Benchmark for SrFCl (P4/nmm)

Volume. Calculations give 20.38 Å³/atom with DFT (PBE), 20.25 Å³/atom with revPBE+D3(BJ), 20.44 Å³/atom with SevenNet-l3i5 (machine-learned potential) and 18.39 Å³/atom with DFT-LDA. In the lab it is 19.74 Å³/atom (diffraction).

C44. Calculations give 22.14 GPa with SevenNet-l3i5 (machine-learned potential), 32.22 GPa with DFT-LDA and 25.09 GPa with revPBE+D3(BJ). Experiment gives 28.7 GPa (ultrasonic and Brillouin scattering).